As3 Ga1 In5 Sb3 in Cm, No. 8 was studied in SevenNet-l3i5+D3(BJ) (machine-learned potential), where its cell volume per atom equals 30.6 A^3/atom.
Within PET-MAD-S 1.6 (machine-learned potential), BeSnAs2 in R3m is found to have a cell volume per atom of 22.5 A^3/atom.
W2CrReO12 in I4/mmm was studied in PET-OMat-S (machine-learned potential), where its cell volume per atom equals 13.9 A^3/atom.
rock-salt BaTe in Fm-3m was studied in r²SCAN, where its cell volume per atom equals 44.0 A^3/atom. Measurements on it find a volume of 42.62 Å³/atom (diffraction).